Crystal	Symmetry	System	lab value	Functional	Result
GaIn2As2Sb	No. 156	-	-	HSE06	calculated band gap 0.0 eV
ZnSr2N2	No. 139	+2% equibiaxial strain in (100), other strain components zero	-	LDA	electron effective mass 0.31 electron masses
tau-manganese aluminum	-	-	MnAl (τ, P4/mmm): ordered moment 1.94 μB (for Mn)	PBE	density of states within about 0.2 eV of the Fermi level 0.540 states/eV per atom; mean Fermi velocity 4.630 10⁵ m/s; spin polarisation near the Fermi level -39.57 %; largest spin moment on one atom 2.369 μB
diamond cubic tin	-	-	volume 34.19 Å³/atom (diffraction)	GFN1-xTB (tight binding)	volume 34 Å³ per atom
SnInAg2	No. 156	-	-	PET-MAD-S 1.6 (machine-learned potential)	volume 22 Å³ per atom
GaSc2Y2N5	No. 8	-	-	PET-OMat-S (machine-learned potential)	volume 13 Å³ per atom
Nb2ZrHf2N5	No. 107	+0.8% (100) biaxial strain	-	PBE	volume 12 Å³ per atom
Ga2Al2NP3	No. 160	1.5 GPa	-	GFN1-xTB (tight binding)	volume 19 Å³ per atom
V2ZnSr6O12	No. 12	-	-	r2SCAN	magnetic moment 0.0 μB per atom
Al2GaP3	No. 156	-0.8% (0001) biaxial strain	-	PBE0@PBE	calculated band gap 2.8 eV
Cu2MgSnS4	I-4	+3% biaxial strain in the (001) plane	-	PBE	volume 22 Å³ per atom
Zn3Cd4MgO8	No. 6	+2.4% axial strain in the [001] direction	-	r2SCAN	volume 14 Å³ per atom
ZrAl2SrO6	No. 121	-	-	PBEsol	hole mass (harmonic mean over directions) 0.976 m_e
NdLaH6	No. 166	-3% axial strain in the [11-20] direction	-	LDA	largest spin moment on one atom 3.135 μB
BP (boron phosphide)	No. 186	constrained to the BAs lattice	unstrained BP (F-43m): band gap 2.0 eV (298 K)	GW (G0W0@LDA)	calculated band gap 2.2 eV
SiGe3O8	No. 71	+3% equibiaxial strain in (001), other strain components zero	-	PBEsol	energy relative to the unstrained cell 32.66 meV/atom; mean in-plane stress, positive in tension 18.51 GPa